Relaxed structures from a DFT study of interstitial Mn in GeSe (Pnma)

They can include metastable forms and reference structures, such as a clean host or a free molecule. Learned potentials proposed many of the starting structures, and made any amorphous part.

A periodic cell (Ge24MnSe24, charge +3, atomic moments summing to 3.8 μB), relaxed in r2SCAN+rVV10:
49
Lattice="0 -3.7969 -9.0978 0 -11.3908 0 -10.9665 0 -4.5489" pbc="T T T"
Ge -9.732 -14.319 -13.106
Se -9.316 -12.317 -11.494
Se -9.26 -8.525 -11.487
Se -9.281 -4.74 -11.425
Ge -6.833 -4.685 -10.742
Ge -6.725 -12.245 -10.638
Ge -6.539 -8.438 -10.606
Ge -1.463 -12.313 -9.597
Ge -1.463 -8.593 -9.627
Ge -1.443 -4.844 -9.543
Se -3.933 -12.444 -9.075
Se -7.216 -2.785 -9.087
Se -7.123 -10.349 -8.996
Se -3.95 -8.591 -9.039
Se -7.163 -6.563 -9.035
Se -3.912 -4.82 -8.941
Ge -9.611 -10.403 -8.455
Ge -9.649 -6.624 -8.543
Ge -9.67 -2.802 -8.49
Ge -4.304 -10.55 -7.427
Ge -4.159 -2.886 -7.279
Ge -4.139 -6.752 -7.232
Se -1.628 -10.48 -6.871
Se -1.545 -6.59 -6.861
Se -9.378 -4.718 -6.883
Se -9.341 -12.303 -6.823
Se -9.378 -8.467 -6.824
Se -1.575 -2.913 -6.807
Ge -6.83 -12.348 -6.295
Ge -6.873 -8.394 -6.335
Ge -6.831 -4.679 -6.266
Ge -0.466 -12.504 -5.484
Ge -0.449 -8.412 -5.548
Ge -1.27 -4.759 -5.078
Se -7.229 -10.374 -4.693
Se -7.228 -6.575 -4.585
Se -7.15 -2.817 -4.566
Se -3.924 -12.304 -4.463
Se -3.874 -8.652 -4.51
Se -3.76 -4.79 -4.528
Mn -2.121 -10.493 -4.414
Ge -9.709 -6.615 -4.106
Ge -9.631 -2.808 -4.072
Ge -5.088 -10.459 -3.141
Ge -4.155 -6.713 -2.87
Ge -4.183 -2.869 -2.857
Se -1.708 -6.695 -2.22
Se -1.709 -2.863 -2.18
Se -1.679 -10.488 -2.035

A periodic cell (Ge24MnSe24, charge -1, atomic moments summing to 2.3 μB), relaxed in r2SCAN+rVV10 with forces of up to 0.17 eV/Å left:
49
Lattice="0 -3.7969 -9.0978 0 -11.3908 0 -10.9665 0 -4.5489" pbc="T T T"
Ge -9.727 -14.238 -13.086
Se -9.357 -8.508 -11.556
Se -9.415 -12.288 -11.431
Se -9.382 -4.727 -11.436
Ge -7.015 -12.292 -10.761
Ge -6.871 -4.72 -10.773
Ge -5.839 -8.584 -10.515
Ge -1.485 -12.407 -9.688
Ge -1.482 -4.653 -9.707
Se -7.041 -10.439 -9.172
Se -7.252 -2.76 -9.16
Se -3.891 -4.834 -9.112
Se -3.894 -12.445 -9.039
Se -7.146 -6.438 -8.96
Se -3.874 -8.581 -8.856
Ge -9.596 -10.318 -8.579
Ge -9.572 -6.612 -8.553
Ge -9.77 -2.78 -8.49
Ge -4.211 -2.991 -7.45
Ge -4.082 -10.489 -7.062
Ge -4.091 -6.791 -6.986
Se -9.352 -12.216 -6.89
Se -1.553 -10.598 -6.922
Se -9.242 -8.499 -6.918
Se -1.556 -6.594 -6.917
Se -9.406 -4.654 -6.81
Se -1.74 -2.932 -6.714
Ge -6.839 -4.716 -6.395
Ge -6.808 -12.308 -6.279
Ge -6.527 -8.461 -6.133
Ge -0.577 -8.563 -5.536
Ge -1.434 -12.367 -5.084
Se -3.659 -8.631 -5.1
Ge -1.337 -4.833 -5.073
Se -7.174 -2.806 -4.618
Se -3.917 -12.332 -4.492
Se -7.198 -10.414 -4.546
Se -7.178 -6.558 -4.547
Se -3.861 -4.862 -4.543
Ge -9.708 -6.642 -4.088
Ge -9.674 -2.81 -4.13
Mn -5.556 -8.598 -3.662
Ge -4.151 -2.89 -2.941
Ge -4.417 -6.609 -2.73
Ge -4.336 -10.528 -2.548
Se -1.821 -10.396 -2.402
Se -1.962 -6.689 -2.224
Se -1.714 -2.877 -2.234
Ge -1.456 -4.795 -0.611

A periodic cell (Ge24MnSe24, charge -3), relaxed in r2SCAN+rVV10 with forces of up to 0.11 eV/Å left:
49
Lattice="0 -3.7969 -9.0978 0 -11.3908 0 -10.9665 0 -4.5489" pbc="T T T"
Se -9.223 -12.325 -11.574
Se -9.359 -8.441 -11.606
Se -9.232 -4.643 -11.515
Ge -6.821 -12.171 -10.859
Ge -6.91 -8.372 -10.853
Ge -6.768 -4.754 -10.823
Ge -1.315 -12.47 -9.625
Ge -1.385 -4.837 -9.507
Se -3.854 -12.46 -9.201
Se -7.476 -10.315 -9.233
Se -7.329 -6.563 -9.21
Se -7.016 -2.719 -9.169
Se -3.836 -8.675 -9.099
Se -3.896 -4.941 -9.113
Ge -1.314 -8.58 -8.611
Ge -9.947 -10.514 -8.53
Ge -9.315 -2.747 -8.308
Ge -3.933 -10.654 -7.409
Ge -4.279 -6.832 -7.413
Ge -4.03 -2.969 -7.446
Se -1.581 -2.958 -7.184
Se -1.403 -10.784 -7.065
Se -9.599 -8.568 -6.977
Se -9.041 -12.209 -6.797
Se -9.155 -4.588 -6.75
Se -1.812 -6.959 -6.721
Ge -7.01 -8.361 -6.558
Ge -6.532 -12.15 -6.268
Ge -6.719 -4.575 -6.266
Ge -1.191 -4.32 -5.102
Se -6.974 -10.221 -4.702
Ge -1.501 -8.686 -4.716
Se -7.133 -6.583 -4.722
Se -3.476 -11.991 -4.615
Mn -1.137 -10.986 -4.588
Se -3.669 -4.616 -4.532
Se -6.895 -2.677 -4.514
Ge -0.756 -1.898 -4.424
Se -3.944 -8.385 -4.334
Ge -9.451 -2.743 -4.261
Ge -9.467 -10.415 -4.152
Ge -9.622 -6.6 -4.122
Ge -0.001 -6.771 -3.866
Ge -3.954 -2.59 -2.953
Ge -4.391 -10.399 -2.84
Ge -4.091 -6.407 -2.761
Se -1.828 -10.6 -2.259
Se -1.608 -2.894 -2.119
Se -1.674 -6.554 -1.985

A periodic cell (Ge24MnSe24, charge -2, atomic moments summing to 1.4 μB), relaxed in r2SCAN+rVV10 with forces of up to 0.12 eV/Å left:
49
Lattice="0 -3.7969 -9.0978 0 -11.3908 0 -10.9665 0 -4.5489" pbc="T T T"
Ge -9.679 -14.24 -13.102
Se -9.363 -8.516 -11.554
Se -9.442 -12.274 -11.44
Se -9.354 -4.724 -11.437
Ge -7.031 -12.248 -10.835
Ge -6.828 -4.68 -10.765
Ge -5.805 -8.599 -10.511
Se -3.882 -12.561 -9.157
Se -7.046 -10.434 -9.163
Se -7.261 -2.73 -9.163
Se -3.881 -4.873 -9.119
Se -3.853 -8.611 -8.863
Se -7.158 -6.394 -8.944
Ge -9.588 -10.317 -8.545
Ge -9.571 -6.608 -8.529
Ge -9.759 -2.774 -8.467
Ge -4.214 -3.028 -7.453
Ge -4.094 -6.777 -7.065
Se -9.327 -12.205 -6.854
Se -1.562 -10.62 -6.913
Ge -4.075 -10.435 -6.913
Se -9.244 -8.494 -6.89
Se -1.555 -6.63 -6.92
Se -9.39 -4.649 -6.793
Se -1.735 -2.959 -6.779
Ge -6.8 -4.744 -6.402
Ge -6.749 -12.284 -6.249
Ge -6.46 -8.449 -6.115
Ge -0.572 -8.585 -5.539
Ge -1.501 -12.419 -5.083
Se -3.764 -8.66 -5.117
Ge -1.368 -4.832 -5.098
Se -3.863 -4.916 -4.557
Se -7.155 -2.815 -4.614
Se -3.943 -12.351 -4.532
Se -7.146 -10.381 -4.49
Se -7.138 -6.582 -4.508
Ge -9.703 -6.643 -4.098
Ge -9.652 -2.8 -4.132
Mn -5.646 -8.546 -3.624
Ge -4.175 -2.897 -3.01
Ge -4.507 -6.691 -2.683
Se -1.833 -10.402 -2.448
Ge -4.41 -10.18 -2.267
Se -1.983 -6.71 -2.253
Se -1.729 -2.903 -2.284
Ge -1.447 -4.818 -0.657
Ge -1.478 -0.861 -0.68
Ge -1.43 -8.629 -0.649

A periodic cell (Ge24MnSe24, charge -2, atomic moments summing to 3.1 μB), relaxed in r2SCAN+rVV10 with forces of up to 0.14 eV/Å left:
49
Lattice="0 -3.7969 -9.0978 0 -11.3908 0 -10.9665 0 -4.5489" pbc="T T T"
Ge -9.736 -14.269 -13.097
Se -9.366 -8.531 -11.519
Se -9.483 -12.292 -11.417
Se -9.389 -4.747 -11.433
Ge -6.87 -4.7 -10.779
Ge -7.08 -12.302 -10.74
Ge -5.792 -8.583 -10.587
Se -3.909 -12.547 -9.168
Se -7.062 -10.432 -9.148
Se -3.905 -4.848 -9.123
Se -7.309 -2.793 -9.118
Se -7.153 -6.427 -8.968
Se -3.857 -8.553 -8.909
Ge -9.573 -10.313 -8.554
Ge -9.568 -6.636 -8.533
Ge -9.789 -2.814 -8.458
Ge -4.209 -3.006 -7.443
Ge -4.1 -6.76 -7.081
Se -1.538 -10.659 -6.962
Ge -4.058 -10.363 -6.976
Se -9.369 -12.231 -6.864
Se -9.23 -8.503 -6.886
Se -1.551 -6.63 -6.947
Se -9.403 -4.693 -6.785
Se -1.733 -2.941 -6.76
Ge -6.839 -4.728 -6.369
Ge -6.813 -12.307 -6.251
Ge -6.405 -8.411 -6.151
Ge -0.567 -8.604 -5.549
Se -3.675 -8.689 -5.178
Ge -1.497 -12.402 -5.082
Ge -1.327 -4.845 -5.13
Se -3.84 -4.883 -4.596
Se -7.186 -2.817 -4.593
Se -3.953 -12.35 -4.511
Se -7.227 -10.42 -4.537
Se -7.18 -6.532 -4.506
Ge -9.725 -6.654 -4.068
Ge -9.686 -2.828 -4.115
Mn -5.61 -8.504 -3.703
Ge -4.147 -2.892 -3.002
Ge -4.354 -6.584 -2.715
Se -1.801 -10.421 -2.4
Se -1.711 -2.9 -2.256
Ge -4.329 -10.186 -2.227
Se -1.918 -6.673 -2.224
Ge -1.438 -8.62 -0.616
Ge -1.42 -4.768 -0.601
Ge -1.463 -0.887 -0.627

A periodic cell (Ge24MnSe24, atomic moments summing to 3.3 μB), relaxed in r2SCAN+rVV10 with forces of up to 0.17 eV/Å left:
49
Lattice="0 -3.7969 -9.0978 0 -11.3908 0 -10.9665 0 -4.5489" pbc="T T T"
Ge -9.832 -14.271 -13.042
Se -9.392 -8.56 -11.56
Se -9.448 -12.227 -11.492
Se -9.393 -4.725 -11.384
Ge -6.9 -8.473 -10.767
Ge -6.979 -12.296 -10.722
Ge -6.946 -4.678 -10.739
Ge -1.38 -12.415 -9.614
Ge -1.429 -8.604 -9.591
Ge -1.33 -4.783 -9.64
Se -3.884 -12.534 -9.205
Se -7.233 -10.375 -9.103
Se -3.921 -8.568 -9.121
Se -7.301 -6.6 -9.097
Se -7.369 -2.782 -9.083
Se -3.824 -4.834 -8.936
Ge -9.765 -6.602 -8.39
Ge -9.818 -2.859 -8.357
Ge -9.681 -10.421 -8.325
Ge -4.163 -10.591 -7.539
Ge -4.09 -6.797 -7.28
Ge -4.112 -2.87 -7.335
Se -1.705 -10.532 -7.131
Se -9.269 -12.335 -6.728
Se -9.264 -8.492 -6.747
Se -1.537 -6.68 -6.693
Se -1.577 -2.893 -6.662
Se -9.324 -4.74 -6.501
Ge -6.715 -12.354 -6.181
Ge -6.693 -8.427 -6.243
Ge -6.793 -4.686 -6.127
Ge -0.385 -8.403 -5.266
Ge -0.374 -12.522 -5.236
Ge -1.312 -4.791 -5.011
Mn -2.064 -10.467 -4.704
Se -7.236 -10.371 -4.607
Se -3.942 -12.297 -4.465
Se -3.948 -8.683 -4.502
Se -7.084 -6.619 -4.468
Se -3.791 -4.802 -4.48
Ge -9.641 -6.555 -4.373
Se -7.116 -2.797 -4.431
Ge -9.659 -2.765 -4.116
Ge -5.06 -10.498 -3.082
Ge -4.147 -6.75 -2.834
Ge -4.137 -2.849 -2.814
Se -1.525 -10.516 -2.222
Se -1.676 -6.733 -2.201
Se -1.637 -2.845 -2.23

A periodic cell (Ge24MnSe24, atomic moments summing to 4.5 μB), relaxed in r2SCAN+rVV10 with forces of up to 0.11 eV/Å left:
49
Lattice="0 -3.7969 -9.0978 0 -11.3908 0 -10.9665 0 -4.5489" pbc="T T T"
Ge -9.758 -14.258 -13.044
Se -9.369 -8.528 -11.581
Se -9.416 -12.284 -11.448
Se -9.336 -4.726 -11.395
Ge -6.944 -12.272 -10.736
Ge -6.907 -8.479 -10.67
Ge -6.874 -4.7 -10.743
Ge -1.433 -8.504 -9.663
Ge -1.328 -12.272 -9.56
Ge -1.344 -4.757 -9.589
Se -3.815 -12.366 -9.051
Se -7.271 -10.403 -9.061
Se -3.919 -8.487 -9.148
Se -7.279 -2.787 -9.136
Se -7.257 -6.568 -9.022
Se -3.855 -4.712 -8.975
Ge -9.727 -3.087 -8.542
Ge -9.763 -10.459 -8.325
Ge -9.719 -6.592 -8.32
Ge -4.142 -10.368 -7.455
Ge -4.144 -6.67 -7.344
Ge -4.1 -2.769 -7.278
Se -1.64 -10.344 -6.98
Se -9.327 -12.452 -6.837
Se -1.601 -6.574 -6.794
Se -9.257 -8.526 -6.735
Se -1.566 -2.908 -6.669
Se -9.376 -4.905 -6.433
Ge -6.824 -12.393 -6.279
Ge -6.695 -8.451 -6.246
Ge -6.812 -4.75 -6.151
Ge -0.585 -8.479 -5.56
Ge -0.221 -12.745 -5.173
Ge -1.372 -4.793 -4.997
Se -7.219 -10.405 -4.631
Se -4.027 -12.326 -4.485
Mn -1.994 -10.822 -4.52
Se -3.85 -8.71 -4.494
Se -7.051 -6.662 -4.473
Se -3.856 -4.795 -4.49
Se -7.127 -2.826 -4.51
Ge -9.61 -6.616 -4.391
Ge -9.641 -2.754 -4.117
Ge -5.05 -10.463 -3.109
Ge -4.208 -6.78 -2.863
Ge -4.208 -2.845 -2.819
Se -1.71 -2.791 -2.261
Se -1.73 -6.669 -2.199
Se -1.54 -10.433 -2.077

A periodic cell (Ge24MnSe24, charge +2, atomic moments summing to 4.5 μB), relaxed in r2SCAN+rVV10:
49
Lattice="0 -3.7969 -9.0978 0 -11.3908 0 -10.9665 0 -4.5489" pbc="T T T"
Ge -9.766 -14.326 -13.09
Se -9.312 -12.321 -11.51
Se -9.276 -8.514 -11.495
Se -9.29 -4.746 -11.408
Ge -6.833 -4.705 -10.734
Ge -6.784 -12.245 -10.638
Ge -6.706 -8.504 -10.639
Ge -1.325 -12.281 -9.636
Ge -1.346 -4.827 -9.571
Se -3.811 -12.473 -9.171
Se -3.854 -8.598 -9.054
Se -7.199 -2.796 -9.074
Se -7.212 -10.369 -8.991
Se -7.17 -6.596 -9.029
Se -3.85 -4.809 -8.997
Ge -9.641 -6.628 -8.512
Ge -9.67 -2.822 -8.506
Ge -9.783 -10.427 -8.328
Ge -4.217 -10.587 -7.514
Ge -4.129 -2.875 -7.358
Ge -4.089 -6.754 -7.28
Se -9.365 -4.717 -6.871
Se -9.291 -12.368 -6.794
Se -1.583 -10.48 -6.821
Se -9.338 -8.443 -6.781
Se -1.531 -6.603 -6.771
Se -1.602 -2.915 -6.777
Ge -6.765 -12.367 -6.298
Ge -6.816 -8.396 -6.345
Ge -6.824 -4.686 -6.258
Ge -0.518 -12.445 -5.475
Ge -0.427 -8.41 -5.455
Ge -1.316 -4.74 -5.016
Se -7.268 -10.384 -4.726
Se -7.185 -6.579 -4.579
Se -7.147 -2.821 -4.569
Se -4.055 -8.626 -4.496
Se -3.806 -4.764 -4.518
Se -4.064 -12.304 -4.416
Mn -2.326 -10.459 -4.375
Ge -9.679 -6.623 -4.137
Ge -9.643 -2.779 -4.083
Ge -5.236 -10.435 -3.126
Ge -4.201 -6.684 -2.844
Ge -4.196 -2.866 -2.803
Se -1.722 -6.686 -2.281
Se -1.691 -2.838 -2.234
Se -1.363 -10.472 -2.103
Ge -1.377 -4.778 -0.597

A periodic cell (Ge24MnSe24, charge +3, atomic moments summing to 3.8 μB), relaxed in r2SCAN+rVV10:
49
Lattice="0 -3.7969 -9.0978 0 -11.3908 0 -10.9665 0 -4.5489" pbc="T T T"
Ge -9.658 -14.216 -13.096
Se -9.399 -8.495 -11.532
Se -9.402 -12.291 -11.441
Se -9.401 -4.726 -11.442
Ge -6.95 -12.361 -10.868
Ge -6.918 -8.406 -10.909
Ge -6.941 -4.659 -10.816
Ge -1.285 -8.572 -9.614
Ge -1.32 -12.306 -9.519
Ge -1.364 -4.845 -9.48
Se -7.125 -10.382 -9.353
Se -7.177 -6.61 -9.165
Se -3.834 -12.42 -9.083
Se -3.809 -8.587 -9.087
Se -7.216 -2.782 -9.12
Se -3.902 -4.79 -9.023
Ge -9.639 -6.676 -8.531
Ge -9.664 -2.847 -8.509
Ge -10.57 -10.471 -8.191
Ge -4.198 -10.489 -7.479
Ge -4.139 -6.717 -7.408
Ge -4.208 -2.89 -7.383
Mn -7.589 -10.433 -6.979
Se -9.352 -12.259 -6.865
Se -9.339 -8.602 -6.885
Se -9.217 -4.741 -6.852
Se -1.735 -10.492 -6.824
Se -1.684 -6.664 -6.783
Se -1.75 -2.915 -6.764
Ge -6.714 -4.725 -6.23
Ge -5.953 -8.338 -5.865
Ge -5.96 -12.492 -5.844
Ge -1.347 -12.38 -5.194
Ge -1.285 -8.579 -5.213
Ge -1.279 -4.78 -5.053
Se -7.053 -10.389 -4.5
Se -7.017 -6.551 -4.47
Se -7.033 -2.888 -4.48
Se -3.83 -12.429 -4.367
Se -3.801 -8.611 -4.391
Se -3.742 -4.829 -4.428
Ge -9.571 -6.663 -4.132
Ge -9.614 -2.775 -4.122
Ge -4.22 -10.513 -2.708
Ge -4.125 -6.659 -2.695
Ge -4.133 -3.036 -2.679
Se -1.639 -6.698 -2.175
Se -1.638 -2.854 -2.16
Se -1.704 -10.498 -2.068

A periodic cell (Ge24MnSe24, charge +2, atomic moments summing to 4.5 μB), relaxed in r2SCAN+rVV10 with forces of up to 0.12 eV/Å left:
49
Lattice="0 -3.7969 -9.0978 0 -11.3908 0 -10.9665 0 -4.5489" pbc="T T T"
Ge -9.336 -14.198 -12.882
Se -9.289 -8.529 -11.515
Se -9.172 -12.269 -11.408
Se -9.267 -4.726 -11.393
Ge -6.782 -8.401 -10.918
Ge -6.679 -12.324 -10.778
Ge -6.786 -4.707 -10.729
Ge -1.472 -12.312 -9.582
Ge -1.445 -4.774 -9.639
Se -6.973 -10.343 -9.231
Se -7.206 -6.613 -9.132
Se -7.2 -2.811 -9.102
Se -3.863 -12.393 -8.969
Se -3.742 -8.566 -9.014
Se -3.84 -4.805 -8.98
Ge -9.416 -10.404 -8.826
Ge -9.717 -6.608 -8.557
Ge -9.715 -2.873 -8.594
Ge -4.101 -10.454 -7.333
Ge -4.062 -6.719 -7.303
Ge -4.108 -2.925 -7.269
Se -9.16 -12.253 -7.018
Se -9.102 -8.553 -6.99
Se -9.34 -4.722 -6.881
Se -1.64 -10.484 -6.743
Se -1.591 -6.676 -6.713
Se -1.629 -2.854 -6.71
Ge -6.645 -12.322 -6.261
Ge -6.828 -4.647 -6.333
Ge -6.514 -8.386 -6.237
Mn -10.571 -10.381 -5.997
Ge -1.409 -12.334 -5.007
Ge -1.342 -8.599 -5.041
Ge -1.297 -4.748 -5.043
Se -3.911 -12.446 -4.574
Se -6.968 -10.383 -4.587
Se -3.873 -8.553 -4.557
Se -7.091 -6.542 -4.605
Se -7.208 -2.788 -4.632
Se -3.772 -4.789 -4.504
Ge -9.561 -6.641 -4.105
Ge -9.7 -2.82 -4.05
Ge -4.654 -10.506 -3.056
Ge -4.173 -6.68 -2.845
Ge -4.18 -2.922 -2.824
Se -1.95 -10.457 -2.21
Se -1.695 -6.69 -2.189
Se -1.684 -2.843 -2.215
Ge -1.299 -4.746 -0.545

A periodic cell (Ge24MnSe24, charge +1, atomic moments summing to 3.8 μB), relaxed in r2SCAN+rVV10 with forces of up to 0.15 eV/Å left:
49
Lattice="0 -3.7969 -9.0978 0 -11.3908 0 -10.9665 0 -4.5489" pbc="T T T"
Se -9.309 -4.744 -11.555
Se -9.288 -12.353 -11.526
Se -9.274 -8.537 -11.512
Ge -6.853 -4.727 -10.87
Ge -6.831 -12.307 -10.806
Ge -6.814 -8.5 -10.79
Ge -1.452 -12.403 -9.601
Ge -1.456 -8.553 -9.602
Ge -1.328 -4.792 -9.646
Se -7.232 -10.43 -9.154
Se -7.27 -6.613 -9.185
Se -7.238 -2.825 -9.191
Se -3.878 -12.438 -8.999
Se -3.881 -8.614 -9.005
Se -3.796 -4.807 -9.048
Ge -9.832 -6.742 -8.674
Ge -9.724 -10.499 -8.589
Ge -9.71 -2.849 -8.567
Ge -4.155 -6.691 -7.366
Ge -4.127 -10.534 -7.311
Ge -4.103 -2.965 -7.316
Se -9.311 -12.345 -6.898
Se -9.169 -8.62 -6.924
Se -9.144 -4.649 -6.88
Se -1.629 -10.479 -6.76
Se -1.664 -6.712 -6.78
Se -1.606 -2.908 -6.751
Ge -6.786 -12.306 -6.333
Ge -6.634 -8.578 -6.323
Ge -6.613 -4.622 -6.294
Mn -10.534 -6.638 -6.2
Ge -1.306 -12.379 -5.081
Ge -1.362 -8.559 -5.071
Ge -1.326 -4.83 -5.091
Se -6.946 -6.629 -4.655
Se -7.076 -10.433 -4.63
Se -3.862 -8.659 -4.574
Se -3.838 -4.786 -4.569
Se -7.063 -2.784 -4.592
Se -3.777 -12.417 -4.509
Ge -9.573 -10.466 -4.175
Ge -9.566 -2.853 -4.177
Ge -9.366 -6.636 -3.955
Ge -4.644 -6.739 -3.092
Ge -4.171 -10.537 -2.843
Ge -4.181 -2.929 -2.849
Se -1.687 -10.476 -2.212
Se -1.97 -6.704 -2.158
Se -1.7 -2.909 -2.217

A periodic cell (Ge24MnSe24, charge +1, atomic moments summing to 3.8 μB), relaxed in r2SCAN+rVV10 with forces of up to 0.14 eV/Å left:
49
Lattice="0 -3.7969 -9.0978 0 -11.3908 0 -10.9665 0 -4.5489" pbc="T T T"
Se -9.313 -12.313 -11.475
Se -9.252 -8.532 -11.474
Se -9.229 -4.73 -11.45
Ge -6.798 -12.253 -10.895
Ge -6.751 -4.793 -10.881
Ge -6.794 -8.49 -10.767
Ge -1.295 -12.407 -9.613
Ge -1.326 -8.728 -9.538
Ge -1.248 -4.711 -9.548
Se -6.898 -2.842 -9.318
Se -3.798 -12.394 -9.13
Se -7.132 -10.437 -9.149
Se -3.843 -8.624 -9.08
Se -7.186 -6.584 -9.095
Se -3.761 -4.875 -9.097
Ge -9.68 -6.751 -8.685
Ge -9.613 -10.526 -8.602
Ge -10.8 -3.138 -8.34
Ge -4.243 -2.943 -7.512
Ge -4.171 -10.534 -7.429
Ge -4.156 -6.73 -7.369
Mn -8.041 -3.112 -7.162
Se -9.297 -8.573 -6.952
Se -9.699 -4.902 -6.935
Se -1.738 -2.905 -6.852
Se -9.29 -12.294 -6.831
Se -1.668 -10.477 -6.819
Se -1.636 -6.704 -6.754
Ge -6.812 -8.484 -6.354
Ge -6.288 -4.795 -6.337
Ge -6.695 -12.116 -6.232
Ge -1.346 -12.376 -5.173
Ge -1.439 -4.765 -5.204
Ge -1.293 -8.623 -5.068
Se -7.09 -6.575 -4.718
Se -7.057 -2.81 -4.707
Se -7.101 -10.308 -4.555
Se -3.796 -12.421 -4.501
Se -3.769 -8.629 -4.486
Se -3.789 -4.846 -4.439
Ge -9.586 -10.447 -4.056
Ge -9.587 -6.619 -4.08
Ge -9.566 -2.836 -4.017
Ge -4.115 -10.529 -2.802
Ge -4.189 -2.916 -2.845
Ge -4.124 -6.796 -2.746
Se -1.629 -10.516 -2.197
Se -1.646 -6.734 -2.206
Se -1.697 -2.927 -2.079

A periodic cell (Ge24MnSe24, atomic moments summing to 3.2 μB), relaxed in r2SCAN+rVV10 with forces of up to 0.13 eV/Å left:
49
Lattice="0 -3.7969 -9.0978 0 -11.3908 0 -10.9665 0 -4.5489" pbc="T T T"
Se -9.313 -12.316 -11.621
Se -9.289 -8.455 -11.479
Se -9.367 -4.694 -11.477
Ge -6.835 -8.443 -10.877
Ge -6.891 -4.667 -10.857
Ge -6.831 -12.274 -10.837
Ge -1.366 -12.415 -9.64
Ge -1.396 -8.62 -9.592
Ge -1.442 -4.84 -9.619
Se -7.27 -10.383 -9.216
Se -7.212 -6.571 -9.164
Se -3.945 -4.996 -9.21
Se -7.214 -2.757 -9.174
Se -3.864 -12.45 -8.918
Se -3.873 -8.73 -8.927
Ge -9.68 -10.368 -8.476
Ge -9.669 -6.589 -8.506
Ge -9.666 -2.785 -8.499
Ge -4.286 -3.18 -7.478
Ge -4.191 -6.785 -7.364
Ge -4.541 -10.552 -7.224
Se -1.809 -3.097 -6.967
Se -9.283 -12.275 -6.847
Se -1.185 -10.229 -6.791
Se -9.262 -8.408 -6.775
Se -9.3 -4.691 -6.83
Se -1.686 -6.671 -6.738
Mn -2.623 -12.148 -6.452
Ge -6.769 -12.25 -6.23
Ge -6.772 -8.451 -6.238
Ge -6.788 -4.68 -6.217
Ge -0.215 -12.083 -5.359
Ge -1.374 -4.733 -5.109
Ge -1.257 -8.455 -5.005
Se -7.199 -10.366 -4.573
Se -3.755 -8.674 -4.574
Se -7.147 -2.782 -4.56
Se -7.07 -6.556 -4.507
Se -3.843 -4.85 -4.517
Se -4.014 -12.422 -4.42
Ge -9.709 -10.5 -4.154
Ge -9.597 -6.49 -4.161
Ge -9.648 -2.799 -4.08
Ge -4.157 -6.783 -2.881
Ge -4.204 -10.49 -2.824
Ge -4.175 -2.987 -2.808
Se -1.726 -10.523 -2.206
Se -1.689 -6.717 -2.193
Se -1.679 -2.954 -2.233

A periodic cell (Ge24MnSe24, atomic moments summing to 3.2 μB), relaxed in r2SCAN+rVV10 with forces of up to 0.12 eV/Å left:
49
Lattice="0 -3.7969 -9.0978 0 -11.3908 0 -10.9665 0 -4.5489" pbc="T T T"
Se -9.196 -12.274 -11.596
Se -9.329 -8.512 -11.536
Se -9.344 -4.687 -11.52
Ge -6.871 -8.453 -10.878
Ge -6.891 -4.651 -10.848
Ge -6.632 -12.283 -10.708
Ge -1.585 -12.397 -9.591
Ge -1.406 -4.817 -9.469
Ge -1.44 -8.582 -9.423
Se -7.168 -10.361 -9.175
Se -3.987 -8.539 -9.202
Se -7.254 -6.573 -9.185
Se -3.959 -4.878 -9.221
Se -7.291 -2.789 -9.158
Se -4.052 -12.392 -9.148
Ge -9.67 -10.413 -8.52
Ge -9.688 -6.609 -8.48
Ge -9.84 -2.8 -8.44
Ge -4.429 -10.415 -7.514
Ge -4.292 -6.707 -7.469
Ge -4.386 -3.004 -7.536
Mn -0.717 -12.384 -7.111
Se -1.926 -10.277 -7.007
Se -1.898 -3.12 -6.972
Se -9.263 -12.279 -6.834
Se -9.257 -8.505 -6.825
Se -1.771 -6.705 -6.813
Se -9.275 -4.747 -6.785
Ge -6.759 -12.304 -6.299
Ge -6.752 -8.473 -6.278
Ge -6.759 -4.677 -6.297
Ge -1.336 -8.62 -5.202
Ge -1.342 -4.794 -5.188
Ge -0.843 -12.273 -4.68
Se -7.045 -10.406 -4.612
Se -7.012 -6.572 -4.587
Se -7.074 -2.786 -4.602
Se -3.402 -12.342 -4.519
Se -3.742 -8.594 -4.455
Se -3.751 -4.841 -4.478
Ge -9.533 -10.431 -4.151
Ge -9.51 -6.547 -4.216
Ge -9.581 -2.802 -4.111
Ge -3.984 -2.846 -2.863
Ge -4.036 -10.562 -2.845
Ge -4.078 -6.708 -2.781
Se -1.573 -2.908 -2.171
Se -1.591 -10.47 -2.088
Se -1.614 -6.695 -2.067

A periodic cell (Ge24MnSe24, atomic moments summing to 4.3 μB), relaxed in r2SCAN+rVV10:
49
Lattice="0 -3.7969 -9.0978 0 -11.3908 0 -10.9665 0 -4.5489" pbc="T T T"
Se -9.265 -12.295 -11.619
Se -9.281 -8.468 -11.5
Se -9.377 -4.689 -11.484
Ge -6.839 -8.414 -10.855
Ge -6.732 -12.271 -10.808
Ge -6.911 -4.677 -10.846
Ge -1.489 -12.439 -9.633
Ge -1.382 -8.617 -9.595
Ge -1.487 -4.846 -9.583
Se -4.027 -12.474 -9.216
Se -7.212 -10.372 -9.184
Se -3.994 -5.038 -9.212
Se -7.212 -2.774 -9.17
Se -7.266 -6.563 -9.139
Se -3.848 -8.778 -8.919
Ge -9.593 -10.395 -8.478
Ge -9.733 -6.583 -8.484
Ge -9.666 -2.761 -8.488
Ge -4.388 -3.11 -7.592
Ge -4.415 -10.796 -7.363
Ge -4.193 -6.841 -7.349
Se -1.919 -2.976 -7.033
Se -9.247 -12.272 -6.823
Se -1.176 -10.214 -6.762
Se -9.326 -8.408 -6.752
Se -9.317 -4.673 -6.822
Se -1.691 -6.652 -6.742
Ge -6.814 -8.441 -6.276
Ge -6.726 -12.252 -6.198
Ge -6.801 -4.666 -6.249
Mn -2.463 -12.082 -6.124
Ge -0.048 -12.104 -5.286
Ge -1.403 -4.64 -5.195
Ge -1.238 -8.419 -4.989
Se -7.189 -10.347 -4.575
Se -3.737 -8.656 -4.556
Se -3.834 -4.839 -4.555
Se -7.154 -2.792 -4.559
Se -7.063 -6.553 -4.548
Se -4.083 -12.451 -4.338
Ge -9.693 -10.483 -4.155
Ge -9.584 -6.514 -4.19
Ge -9.66 -2.802 -4.086
Ge -4.141 -6.761 -2.891
Ge -4.204 -10.486 -2.797
Ge -4.162 -3.042 -2.768
Se -1.728 -10.564 -2.205
Se -1.689 -6.7 -2.199
Se -1.673 -2.943 -2.218
